DFT results

LaPb2TaO6 (I4/m, #87), at 6 GPa
functional: r²SCAN
mean atomic volume: 15 A^3/atom

La3Pd4Si4 (Immm, #71)
functional: r²SCAN
mean atomic volume: 21 A^3/atom

Cd3STe2 (P3m1, #156)
functional: PET-OMAD-S (machine-learned potential)
mean atomic volume: 31 A^3/atom

Ta5Au (C2/m, #12)
functional: PET-MAD-S 1.6 (machine-learned potential)
mean atomic volume: 18 A^3/atom

GaBP2 (P3m1, #156)
functional: MS2
mean atomic volume: 16 A^3/atom

Pb3ZnSTe3 (R3m)
functional: PET-OMat-S (machine-learned potential)
mean atomic volume: 39 A^3/atom

Hf3ZrSb2As2 (P-3m1, #164), (10-10) biaxial strain, ε = -1.5%
functional: GGA-PBEsol
mean atomic volume: 21 A^3/atom

AuPF6 (F-43m, #216)
functional: SevenNet-0 (machine-learned potential)
mean atomic volume: 15 A^3/atom

Cr3Ni (Pm-3n, #223), (001) biaxial strain, ε = +0.5%
functional: GGA-PBEsol
mean atomic volume: 11 A^3/atom

LaY5As6 (C2/m, #12), (010) biaxial strain, ε = +2%
functional: r²SCAN
mean atomic volume: 26 A^3/atom

PuIn3 (P4/mmm, #123)
functional: PET-OMat-S (machine-learned potential)
remark: not the ground state
mean atomic volume: 25 A^3/atom

Zn2Ge2PAs3 (Amm2)
functional: GGA-PBEsol
mean atomic volume: 22 A^3/atom

wurtzite aluminum monophosphide (P63mc, #186), (0001) biaxial strain, ε = -2.25%
functional: DFT-LDA
mean atomic volume: 19 A^3/atom

Nb2AlN (P63/mmc, #194)
functional: HSEsol
mean atomic volume: 14 A^3/atom

Pd3Al (Pm-3m)
functional: MACE-MPA-0 (machine-learned potential)
mean atomic volume: 15 A^3/atom

rutile tin(IV) oxide, (100) biaxial strain, ε = -0.75%
functional: rigid-ion Morse (force field)
mean atomic volume: 12 A^3/atom
lab value: unstrained SnO2 (P42/mnm): volume 11.97 Å³/atom (diffraction)

C16H12N8Te2 (P-1, #2)
functional: PET-OMat-S+D3(BJ) (machine-learned potential)
mean atomic volume: 11 A^3/atom

LaGeTeO6 (P312, #149)
functional: GGA-PBEsol
mean atomic volume: 14 A^3/atom

Ti4MnAg3 (P4/mmm, #123)
functional: DFT-LDA
remark: doubtful
mean atomic volume: 15 A^3/atom

Tl6WO12 (R-3, #148)
functional: HSE
mean atomic volume: 14 A^3/atom

Pb3Zn3S2Te4 (P4mm, #99)
functional: PET-OMat-S (machine-learned potential)
mean atomic volume: 29 A^3/atom

Au2HgGeTe2S2 (C2, #5)
functional: GGA-PBEsol
mean atomic volume: 26 A^3/atom

Ta2MoO8 (Cmm2, #35)
functional: r²SCAN
mean atomic volume: 14 A^3/atom

Bi2AsSeCl (I-4m2), at 0.5 GPa
functional: r²SCAN
mean atomic volume: 28 A^3/atom